DFT results

crystal, symmetry, system, theory, remark, result, measured
AsGa₆N₂P₂Sb, #1, on the lattice of Al6N2P2SbAs, PET-MAD-S 1.6 (machine-learned potential), without LO-TO splitting, ω_max(Γ) 596 cm^-1, -
GeSbZr, #129, +1% uniaxial strain along [001], HSE06, -, theoretical bandgap 0.00 eV, -
NiAs-type barium oxide, -, -2.4% uniaxial strain along [1-100], WC, -, volume 20.0 Å^3/atom, -
SiO2, C2, -0.75% uniaxial strain along [100], r2SCAN, -, lowest ω_opt(Γ) (< 0 if imaginary) 46.89 cm^-1; average ε∞ 1.978; static refractive index n(0) averaged over directions 1.406, "unstrained SiO2 (amorphous, fused quartz): refractive index 1.46 (visible); unstrained SiO2 (phase not stated): electronic permittivity 2.3 (square of refractive index)"
MoTi₃, #63, -, PBEsol, -, θD from elastic constants 311.7 K, "Ti0.75Mo0.25 (alloy, bcc (β), Im-3m): Debye temperature 320 K (calorimetric, low-temperature specific heat)"
lithium oxide, #136, +2% biaxial strain in the (001) plane, r2SCAN, -, theoretical bandgap 3.97 eV, unstrained Li2O (Fm-3m): band gap 8.0 eV
RbGeH3, P21/m, -, HISS, -, orientationally averaged effective hole mass (harmonic average) 1.018 mₑ; arithmetic mean of the Voigt and Reuss shear moduli 6.52 GPa; polycrystalline Young's modulus (Hill) 16.34 GPa; frequency of the highest optical mode at Γ in the computed cell 1855 cm^-1; Poisson's ratio from the Hill-averaged bulk and shear moduli 0.254; longitudinal sound velocity vl (polycrystalline) 2.647 km/s, -
PtS₄Se₂Zr₂, #156, -, vdW-DF3-opt1, -, volume 21.7 Å^3/atom, -